Computed values

CsF6KMn (space group F-43m)
functional: PBE+U
largest local spin magnetic moment μ_spin: 2.931 Bohr magnetons

CrCsP2Se7 (space group C2), under uniaxial strain of +1% in the [100] direction, other dimensions fixed
functional: PBEsol
largest local spin magnetic moment μ_spin: 3.287 Bohr magnetons

Ni2Si2O7 (space group C2/m)
functional: PBE+U
largest local spin magnetic moment μ_spin: 1.590 Bohr magnetons

H4MnO2BrCl (space group Cm), +1.5% uniaxial strain along [010]
functional: HSE06
largest local spin magnetic moment μ_spin: 4.599 Bohr magnetons

MnO6Sr2Ti (space group Fm-3m)
functional: PBE+U
largest local spin magnetic moment μ_spin: 2.990 Bohr magnetons

SrFe2P4O14 (space group P-1), spins alternating (001) planes
functional: PBE
largest local spin magnetic moment μ_spin: 3.811 Bohr magnetons
energy relative to the ferromagnetically initialized state: -35.40 meV per Fe atom

La4AgVO8 (space group Cmmm)
functional: PBE+U
largest local spin magnetic moment μ_spin: 1.820 Bohr magnetons

cubic SrRuO3 (space group Pm-3m)
functional: WC
remark: doubtful
largest local spin magnetic moment μ_spin: 0.957 Bohr magnetons
observed: SrRuO3 (Pnma): ordered moment 1.4 μB (for Ru, at a low temperature, by neutron diffraction, on a powder)

GdPdPb2 (space group Cmcm)
functional: PBE+U
largest local spin magnetic moment μ_spin: 6.950 Bohr magnetons

Cu2FeNiO4 (space group P2/c)
functional: PBE+U
largest local spin magnetic moment μ_spin: 4.250 Bohr magnetons

AgCr2CuS8Ti2 (space group Imm2)
functional: r2SCAN+rVV10
largest local spin magnetic moment μ_spin: 2.997 Bohr magnetons

GeNi2O4 (space group I-42m)
functional: PBEsol
largest local spin magnetic moment μ_spin: 1.544 Bohr magnetons
observed: GeNi2O4 (spinel, Fd-3m): ordered moment 2.2 μB (for Ni, neutron diffraction)

Ag5MgO6V (space group P-31c)
functional: PBE+U
largest local spin magnetic moment μ_spin: 0.000 Bohr magnetons

NiAs-type CrTe (space group P63/mmc)
functional: HSE06
largest local spin magnetic moment μ_spin: 3.808 Bohr magnetons
observed: ordered moment 2.45 μB (NiAs type, for Cr)

Ag2CoF7Pd (space group Imma)
functional: PBE+U
largest local spin magnetic moment μ_spin: 2.770 Bohr magnetons

HgMnO2 (space group P63/mmc)
functional: r2SCAN
largest local spin magnetic moment μ_spin: 3.370 Bohr magnetons

Cl3I3Ti2 (space group Pm), +2.25% uniaxial strain parallel to [010]
functional: vdW-DF-cx
largest local spin magnetic moment μ_spin: 0.000 Bohr magnetons
E(ε) − E(0): 2.315 meV/atom
tension-positive uniaxial stress: 1.284 GPa

BCr2LaO6 (space group R32), shear strain of +1.5% between the [1-100] and [0001] directions
functional: PBE
largest local spin magnetic moment μ_spin: 2.546 Bohr magnetons
E(ε) − E(0): 0.236 meV/atom
shear component of the stress tensor: 0.477 GPa

Ag5FeO8Si2 (space group C2)
functional: PBE+U
largest local spin magnetic moment μ_spin: 4.240 Bohr magnetons

As3Fe2Sr2 (space group C2/m)
functional: PBE
largest local spin magnetic moment μ_spin: 2.420 Bohr magnetons

CaMn2As2 (space group P-3m1)
functional: PBE
largest local spin magnetic moment μ_spin: 3.626 Bohr magnetons

La3Ni2O7 (space group Cmcm)
functional: r2SCAN
largest local spin magnetic moment μ_spin: 1.360 Bohr magnetons
observed: ordered moment 0.66 μB (powder, for Ni, 4 K, muon spin rotation)

B2Cs3O12V3 (space group P-62m)
functional: PBE+U
largest local spin magnetic moment μ_spin: 0.000 Bohr magnetons

GdAgPb (space group P63/mmc)
functional: PBEsol
largest local spin magnetic moment μ_spin: 7.036 Bohr magnetons